With PET-OMat-S (machine-learned potential), we obtain for Fe10MnCo (P-1) a volume of 11 Å³ per atom.

With rev-vdW-DF2, we obtain for Ti2Pt3S6Se4 (P3m1) a formation energy of -0.8 eV per atom.

Calculations on Ni12AlP3 (P4/mmm) with PET-MAD-S 1.6 (machine-learned potential) yield a volume of 10 Å³ per atom.

Calculations on rutile tantalum dioxide (ε_biax = -1.2% in the (110) plane) with r2SCAN-L yield a volume of 12 Å³ per atom. Measurements on unstrained TaO2 (I41/a) find a volume of 11.31 Å³/atom (diffraction).

With DFT (r2SCAN), we obtain for NaLi2Rh3Se6 (R-3) a volume of 19 Å³ per atom.

Calculations on C6H12O6Re2S2 (P-1) (pressure: 2 GPa) with DFT (LDA) yield a hole mass (harmonic mean over directions) of 2.603 m_e.

With MACE-MPA-0 (machine-learned potential), we obtain for Ta2Fe3Co (P63/mmc) a volume of 13 Å³ per atom.

Calculations on Ba3SnHf2O9 (P4/mmm) (pressure: 1.5 GPa) with mBJ yield a computed band gap of 4.2 eV.

With DFT (LDA), we obtain for CCl2F3I (Cmce) a hole mass (harmonic mean over directions) of 1.348 m_e.

With hybrid DFT (HSE06), we obtain for In2Al5P6As (R3m) (ε_biax = +1.5% in the (11-20) plane) a lattice constant a of 4.010 Å, a lattice constant c of 69.22 Å, a density of 3.271 g/cm³, a mean distance to the nearest neighbour of 2.411 Å, a shortest distance from As to its first shell of neighbours of 2.450 Å and a longest distance from As to its first shell of neighbours of 2.657 Å.

With DFT (r2SCAN), we obtain for TiCo4Pt (F-43m) (remark: doubtful) a magnetic moment of 1.1 μB per atom.

With DFT (r2SCAN), we obtain for NbMo2Se2Te4 (P3m1) a density of states within about 0.2 eV of the Fermi level of 0.488 states/eV per atom.

With rSCAN, we obtain for NaBrF2 (R-3m) (ε_biax = -1.2% in the (0001) plane) a computed band gap of 1.8 eV.

Calculations on Ba2Bi2O5 (P2_1/c) with DFT (PBEsol) yield a formation energy of -2.0 eV per atom.

Calculations on GeSb4S7 (P-3m1) (ε_biax = +0.75% in the (0001) plane) with GLLB-SC yield a computed smallest direct gap of 0.880 eV.

Calculations on cadmium germanium nitride (CdGeN2) (R-3m) with optPBE-vdW yield a lowest optical phonon at the zone centre (negative if imaginary) of 76.22 cm⁻¹.